First-principles data

Q: What does r2SCAN+rVV10 give for the point defect Pd_{Ca} (site 1 of 2) in Ca3V2O8 (tricalcium divanadate) (C2/m, #12) (1 in 12) (remark: doubtful: it includes the strain energy of another functional's geometry)?
A: The substitution energy E_sub is 7.7 eV.

Task: estimate the r2SCAN+D3(BJ)-ATM result for a (0001)-oriented Ca6Sn2O surface (P-3m1, #164) (11.3 Å film).
Answer: vacuum work function 3.2 eV

Task: estimate the PBEsol result for a (100)-oriented V2AuS4 surface (Imm2, #44) (4.7 Å film).
Answer: electronic density of states near the Fermi level (within about 0.2 eV) 0.616 states/eV per atom

Task: estimate the HSE06 result for the point defect Te_{Se} (site 1 of 3) in CdHg3Se4 (Pmn21, #31) (1 in 16) (remark: doubtful: it includes the strain energy of another functional's geometry).
Answer: substitution energy E_sub 0.2 eV

Q: What does LDA give for a neutral Sn-on-Ge antisite in GeSi2C2Sn (P63mc) (36-atom cell)?
A: The electronic density of states near the Fermi level (within about 0.4 eV) is 0.164 states/eV per atom.

Task: estimate the r²SCAN result for the (110) surface of RuCoCu2 (P4/mmm) (7.1 Å film) (remark: doubtful).
Answer: vacuum work function 4.5 eV

Task: estimate the HSE06 result for Pt8PdAl2 (C2/m, #12) (remark: doubtful: it includes the strain energy of another functional's geometry).
Answer: E_f -0.6 eV per atom

Q: What does PBEsol give for a slab model of the (10-10) surface of Sc6Zr2Ag (about 15 Å thick (on the ordered crystal's own axes), with Y for the outermost Sc)?
A: The vacuum work function is 3.5 eV.

Task: estimate the PBEsol result for CaCoNiSi2 (I-4m2).
Answer: E_f -0.7 eV per atom

Task: estimate the optB88-vdW result for KAuBr3 (C2/m, #12).
Answer: average electron effective mass 0.34 m_0

When Ag2PbGeS4 (Ama2) is measured, the band gap is 1.82 eV (absorption onset).
Task: estimate the HSE06 result for Ag2PbGeS4 (Ama2, #40).
Answer: computed widest gap in the density of states around EF 2.539 eV and computed gap between the highest occupied and lowest unoccupied levels 2.539 eV

Task: estimate the PBEsol result for Y8Au4MgInGa2 (P2/m).
Answer: electronic density of states near the Fermi level (within about 0.4 eV) 0.859 states/eV per atom and alloy formation enthalpy from the R-3m parent compounds Y4Au2InGa and Y4Au2MgGa -2.057 meV per atom

When PbSb2O6 (P-31m) is measured, the volume is 14.49 Å³/atom (diffraction).
Task: estimate the r²SCAN result for PbSb2O6 (lead metaantimonate) (P-31m, #162).
Answer: volume 15 Å³ per atom

Q: What does r²SCAN give for a (11-20)-oriented BaCeN2 surface (P63/mmc, #194) (9.1 Å film)?
A: The computed energy gap is 0.7 eV.

Q: What does WC give for MgZn3S2Se2 (Pm)?
A: The hole eff. mass (directional harmonic avg.) is 0.441 m_0.

Q: What does TM give for the point defect Mo_{Te}[0] in Mo2S3Te (Pmc21, #26) (24-atom cell)?
A: The total magnetization of the cell is 2 Bohr magnetons and the highest spin moment of any atom is 1.769 Bohr magnetons.